First-principles data

Te2 Zr1 (P-3m1, #164), 2D slab, 1 layer
functional: DFT-LDA
work function Φ: 5.11 eV

Ge3 O8 Si1 (C2/m, #12)
functional: SevenNet-l3i5+D3(BJ) (machine-learned potential)
bulk modulus K: 235 GPa

Se (Pm-3m)
functional: SevenNet-l3i5 (machine-learned potential)
mean atomic volume: 22.6 Å³ per atom
experimental value: Se (P21/c): volume = 29.81 Å³/atom (299 K, diffraction)

Ag1 As1 Fe1 (P4/nmm, #129)
functional: GGA-PBE
mean atomic volume: 15.6 Å³ per atom

rutile-type MoO₂(0 0 1), 6.7 Å film
functional: revPBE
remark: doubtful: it includes the strain energy of another functional's geometry
γ_surf: 1.15 J m⁻²

GaAlSb2 (Cm), (010) surface, 4.4 Å film
functional: HSE06@PBE
theoretical direct gap Eg,dir: 1.899 eV

Al2 Ge2 K1 O8 Rb1 (P3, #143)
functional: GGA-PBE
highest zone-center phonon frequency of the computed cell: 964.2 1/cm

Hf1 Se1 Te1, neutral Te-on-Se antisite in a sheet, 48-atom cell, from the pure elements
functional: r2SCAN meta-GGA
remark: doubtful: it includes the strain energy of another functional's geometry
defect formation energy: 0.92 eV

fcc Pt
functional: WC
unscreened plasma energy averaged over polarisation directions: 8.473 eV
direction-averaged resistivity scaling figure of merit (ρ0λ): 3.579 10⁻¹⁶ Ω m²
experimental value: plasma energy = 6.6 eV (300 K, infrared Drude fit)

YIn2N3 (Immm)
functional: GGA-PBE
unit cell dimension a: 3.384 Å
length of lattice vector b: 4.858 Å
length of lattice vector c: 9.960 Å
density: 7.314 g/cm³
⟨dNN⟩: 2.352 Å
minimum distance between any two atoms: 2.333 Å

chalcopyrite CdGeAs₂(1 1 0), 8.6 Å film
functional: SCAN
ionization potential: 5.18 eV

MgCd3S4 (R3m), Cu substituting for Mg, 1 in 4
functional: GGA-PBEsol
substitution energy E_sub: 3.28 eV

O4 Ti1 Zr1(1 0 0) (Pmn2₁, #31), 7.8 Å film
functional: GGA-PBEsol
ionization potential: 7.39 eV

beta-Lu₂Si₂O₇(1 1 0), 5.3 Å film
functional: MACE-MPA-0 (machine-learned potential)
γ_surf: 1.16 J m⁻²

Ti1 W3(1 0 0) (C2/m, #12), 8.9 Å film
functional: GGA-PBEsol
theoretical bandgap energy: 0.00 eV

Al2SeS (R3m), sheet, 3 layers
functional: DFT-LDA
remark: doubtful
CBM depth below vacuum: 4.17 eV

Ba3 O9 Ta1 Ti2 (P-3m1, #164)
functional: GGA-PBE
unit cell dimension a: 5.739 Å
length of lattice vector c: 7.035 Å

MgCu2-type SrAl2 (Fd-3m)
functional: GGA-PBEsol
unit cell dimension a: 8.203 Å
experimental value: a = 8.325 Å

TaN (P-3m1), neutral N vacancy, 36-atom cell, N-rich
functional: r2SCAN meta-GGA
defect formation energy: 3.94 eV

Hf1 Se4 Ta1 (P2/m, #10)
functional: PBE+D3(BJ)
unit cell dimension a: 6.089 Å
length of lattice vector b: 3.562 Å
length of lattice vector c: 6.192 Å
density: 8.350 g/cm³
⟨dNN⟩: 2.613 Å
interaxial angle β in the conventional cell: 90.09 degrees

In2AlGaO6 (R3)
functional: GGA-PBEsol
mean atomic volume: 10.9 Å³ per atom

BiSbSe3 (R3m), sheet, 3 layers
functional: HSE06 hybrid DFT
theoretical direct gap Eg,dir: 0.562 eV

Mg5ZnO6 (C2/m), Cu substituting for Mg (site 2 of 3), 20% Cu
functional: r2SCAN meta-GGA
total spin magnetic moment of the cell: 1 μ_B
maximum local spin moment: 0.650 μ_B

C5 Mo1 Ta3 W1 (Imm2, #44)
functional: revPBE
formation energy: -0.34 eV/atom